Simulation summary

| Formula | Symmetry | Case | experiment | Functional | Remark | Highest optical phonon frequency at Γ [cm-1] |
|---|---|---|---|---|---|---|
| TiTa$_4$NbC$_6$ | Cm | - | - | PET-OMAD-S (machine-learned potential) | without LO-TO splitting | 708 |
| WMo5N6 | C2/m | - | - | PET-OMAD-S (machine-learned potential) | without LO-TO splitting | 628 |
| alpha-Pt$_2$Si | - | under biaxial strain of +1.2% in the (110) plane | - | MACE-MPA-0 (machine-learned potential) | doubtful; without LO-TO splitting | 300 |
| ordered Sc$_{0.5}$Al$_{0.5}$N | R$\bar{3}$m | - | - | GGA-PBE | without LO-TO splitting | 668 |
| ZnSnO$_3$ | P2/c | - | - | GGA-PBE | without LO-TO splitting | 651 |
| ordered Ge$_{0.25}$Si$_{0.75}$ | P2/m | - | Ge0.25Si0.75 (diamond-type random alloy, Fd-3m): highest zone-centre phonon = 502 cm⁻¹ (film, 300 K, Raman scattering) | GGA-PBEsol | without LO-TO splitting | 494 |
| CuAu-ordered Ga$_{0.5}$Al$_{0.5}$N | - | [001] axis strained uniaxially by -3% | - | GGA-PBE | without LO-TO splitting | 667 |
| ScSbSe2Te | R3m | - | - | PET-OMAD-S+D3(BJ) (machine-learned potential) | without LO-TO splitting | 265 |
| GeSc$_2$SeTe$_3$ | Imm2 | - | - | PET-OMat-S (machine-learned potential) | without LO-TO splitting | 222 |
| Al$_6$PN$_5$ | P31m | - | - | GGA-PBEsol | without LO-TO splitting | 715 |
| GaAlAsSb | R3m | +6.75% shear strain between [0001] and [1-100] | - | PET-OMat-S+D3(BJ) (machine-learned potential) | without LO-TO splitting | 360 |
| TiSiC$_2$ | P6$_3$mc | - | - | PET-OMAD-S (machine-learned potential) | without LO-TO splitting | 785 |
| 4H-Cu | P6$_3$/mmc | [11$\bar{2}$0] axis strained uniaxially by +1.5% | - | GGA-PBEsol | without LO-TO splitting | 273 |
| ordered CdSe$_{0.5}$Te$_{0.5}$ | R3m | - | - | DFT-LDA | without LO-TO splitting | 184 |
| cubic CsPbBr$_3$ | Pm$\bar{3}$m | under biaxial strain of +3% in the (111) plane | - | PET-OMat-S (machine-learned potential) | without LO-TO splitting | 68 |
| Na$_2$MnN$_2$ | P$\bar{3}$m1 | - | - | SevenNet-l3i5 (machine-learned potential) | without LO-TO splitting | 552 |